hybrid DFT (HSE06) gives the chromium nickel selenide Cr5NiSe8 in #10 (remark: doubtful) a net magnetic moment of 1.00 μB/atom.

DFT (PBEsol) gives the molybdenum oxide Mo17O47 in #10 a volume of 13.3 Å³/atom.

DFT (r2SCAN) gives the Pd-Ga compound Pd3Ga7 in #229 a volume of 16.9 Å³/atom.

SevenNet-0 (machine-learned potential) gives the Ni-Au compound Ni3Au8 in #12 a lowest optical phonon at the zone centre (negative if imaginary) of 21.32 cm⁻¹.

hybrid DFT (HSE06) gives As3 Ga1 In3 P1 in #8 a calculated band gap of 0.65 eV.

AM05 gives the lithium nitride Li3N in #191 (+2% biaxial strain in the (0001) plane) a lowest optical phonon at the zone centre (negative if imaginary) of -34.84 cm⁻¹.

hybrid DFT (HSE06) gives the Nb-Au compound NbAu5 in #65 (+1% biaxial strain in the (001) plane) a calculated band gap of 0.00 eV.

Measurements on unstrained Ba2 O1 Te1 (P4/nmm) find a volume of 31.49 Å³/atom (200 K, diffraction). DFT (PBEsol) gives Ba2 O1 Te1 in #129 (-2% biaxial strain in the (001) plane) a volume of 30.4 Å³/atom.

HSE06+D3(BJ) gives Al1 H1 S1 in #1 a calculated smallest direct gap of 3.572 eV.

DFT (r2SCAN) gives Fe14CoCd in Cmmm (+2.4% biaxial strain in the (001) plane, other dimensions held) a mean distance to the nearest neighbour of 2.482 Å, a shortest distance from Fe to its first shell of neighbours of 2.409 Å and a longest distance from Fe to its first shell of neighbours of 3.161 Å.

Experimentally, InAs (wurtzite, P63mc) has a band gap of 0.48 eV (nanostructure, 10 K, polarized photocurrent spectroscopy). hybrid DFT (HSE06) gives wurtzite InAs in #186 a calculated smallest direct gap of 0.470 eV.

DFT (r2SCAN) gives the Pt-Rh-Ni-Al compound PtRhNiAl3 in #139 a volume of 13.1 Å³/atom.

DFT (PBEsol) predicts that Na1 O5 P1 Ti1 in #15 has a volume of 11.3 Å³/atom.

mBEEF gives C2 Sn1 Ta4 Te1 in #187 a formation energy of -0.29 eV/atom.

WC gives Mg1 Mn3 S1 Se3 in #156 (on the lattice of MgZn3SSe3) a calculated band gap of 0.00 eV.

DFT (PBEsol) predicts that La2Ti2O7 in P21 has a formation energy of -3.43 eV/atom.